First-principles data

ZrPt₆Sn (P4/mmm), Sb incorporated on the Sn sublattice, 1 out of 4 by r2SCAN -> a-axis lattice constant 4.022 Å, unit cell dimension c 8.085 Å, avg. dopant–NN distance (12 neighbors) 2.870 Å, relative variation of the volume per atom 0.265 %
Pb7Se6Te (R-3m) by r2SCAN -> a-axis lattice constant 4.405 Å, unit cell dimension c 75.50 Å
thortveitite-type In₂Si₂O₇, Ta incorporated on the In sublattice, 1 out of 6 by r2SCAN -> a-axis lattice constant 6.871 Å, lattice constant b 8.658 Å, unit cell dimension c 4.677 Å, avg. dopant–NN distance (6 neighbors) 2.005 Å, relative variation of the volume per atom 2.543 %
YCu₇O₁₂ (Im3̄) by r2SCAN -> a-axis lattice constant 7.223 Å
Sc₂MnTiO₆ (R3), Ag incorporated on the Mn sublattice, 1 out of 4 by r2SCAN -> a-axis lattice constant 5.260 Å, unit cell dimension c 14.14 Å, avg. dopant–NN distance (3 neighbors) 2.200 Å, relative variation of the volume per atom 0.567 %
Cs₂CdI₄ (P2₁/m) by HSE06 -> a-axis lattice constant 8.294 Å, lattice constant b 8.584 Å, unit cell dimension c 11.03 Å [measured: a = 7.827, b = 8.397, c = 11.05 Å (diffraction, on the paper's own axes)]
BaZrAs₂O₈ (P3̄), Bi incorporated on the As sublattice, 1 out of 6 by r2SCAN -> a-axis lattice constant 5.440 Å, unit cell dimension c 7.642 Å, avg. dopant–NN distance (4 neighbors) 1.987 Å, relative variation of the volume per atom 4.117 %
Sc₄Ir₇Ge₆ (Im3̄m), Ag incorporated on the Ir sublattice (6-fold site), 14.3% Ag substitution by r2SCAN -> a-axis lattice constant 8.235 Å, avg. dopant–NN distance (6 neighbors) 2.659 Å, relative variation of the volume per atom 3.302 %
beta-V₂O₅, Al incorporated on the vanadium sublattice (4-fold site), 1 out of 8 by r2SCAN+D3(BJ) -> a-axis lattice constant 6.223 Å, lattice constant b 3.544 Å, unit cell dimension c 7.088 Å, avg. dopant–NN distance (4 neighbors) 1.843 Å, relative variation of the volume per atom -0.461 %
Cs₂InBiI₆ (R3) by PBEsol -> a-axis lattice constant 8.830 Å, unit cell dimension c 20.86 Å, volumetric mass density 4.777 g/cc, avg. NN distance rNN 3.246 Å, average distance from Cs to its 6 nearest neighbors 4.051 Å
Sc₂Cu₃Ga (R3̄m), Si incorporated on the Ga sublattice, 1 out of 4 by r2SCAN -> a-axis lattice constant 5.069 Å, unit cell dimension c 12.22 Å, avg. dopant–NN distance (6 neighbors) 2.476 Å, relative variation of the volume per atom -0.976 %
TaMoAs₄ (Cm) by r2SCAN -> a-axis lattice constant 9.219 Å, lattice constant b 3.383 Å, unit cell dimension c 7.753 Å
TiV₂NbO₈ (Pm) by PBEsol -> a-axis lattice constant 6.077 Å, lattice constant b 3.872 Å, unit cell dimension c 8.563 Å, volumetric mass density 3.054 g/cc, avg. NN distance rNN 1.838 Å, β angle of the conventional unit cell 90.00 deg
Ta₃Nb₃W₂C₄ (P3m1), Zr incorporated on the Ta sublattice (site 2 of 3), 1 out of 12 by r2SCAN -> a-axis lattice constant 3.110 Å, unit cell dimension c 19.52 Å, avg. dopant–NN distance (3 neighbors) 2.256 Å, relative variation of the volume per atom 0.610 %
SnMoSe₃Te (P3m1) by r2SCAN+rVV10 -> a-axis lattice constant 3.601 Å, unit cell dimension c 12.97 Å
Ag2ZnSnS4 (I-42m), Cr substituting for Ag, 25% Cr by r2SCAN -> a-axis lattice constant 5.497 Å, unit cell dimension c 12.05 Å, avg. dopant–NN distance (4 neighbors) 2.442 Å, relative variation of the volume per atom -0.741 %
Sc₂Sb₂Se₃Te₃, sheet by r2SCAN -> a-axis lattice constant 4.095 Å, lattice constant b 7.091 Å, height difference Δz between the highest and lowest atoms 6.978 Å
Au3Ag (Cmmm), Cu substituting for Ag, 1 in 8 by r2SCAN -> a-axis lattice constant 5.795 Å, lattice constant b 8.224 Å, unit cell dimension c 2.908 Å, avg. dopant–NN distance (12 neighbors) 2.862 Å, relative variation of the volume per atom -0.844 %
delta-AuSn (P63/mmc), Pd substituting for Sn, 25% Pd by r2SCAN -> a-axis lattice constant 4.212 Å, avg. dopant–NN distance (6 neighbors) 2.785 Å, relative variation of the volume per atom -5.034 %
Pt₂Cu₃ (C2/m) by r2SCAN -> a-axis lattice constant 8.271 Å, lattice constant b 3.785 Å, unit cell dimension c 5.866 Å
Sc5Se4 (I4/m), P substituting for Se, 1 in 12 by r2SCAN -> a-axis lattice constant 10.51 Å, unit cell dimension c 3.774 Å, avg. dopant–NN distance (6 neighbors) 2.626 Å, relative variation of the volume per atom -0.059 %
nevskite (BiSe) (P3̄m1), Si incorporated on the Bi sublattice (site 2 of 3), 5.56% Si substitution by r2SCAN+rVV10 -> a-axis lattice constant 4.166 Å, unit cell dimension c 23.63 Å, avg. dopant–NN distance (6 neighbors) 2.834 Å, relative variation of the volume per atom -1.552 %
CdSnSCl₂ (Cmcm), O incorporated on the Cl sublattice, 1 out of 12 by r2SCAN+rVV10 -> a-axis lattice constant 3.977 Å, lattice constant b 12.71 Å, unit cell dimension c 9.514 Å, avg. dopant–NN distance (3 neighbors) 2.148 Å, relative variation of the volume per atom -2.585 %
SbAs3Te6 (P21/m), Pb substituting for Sb, 1 in 4 by r2SCAN+D3(BJ) -> a-axis lattice constant 12.10 Å, lattice constant b 4.064 Å, unit cell dimension c 13.24 Å, avg. dopant–NN distance (3 neighbors) 3.119 Å, relative variation of the volume per atom -0.099 %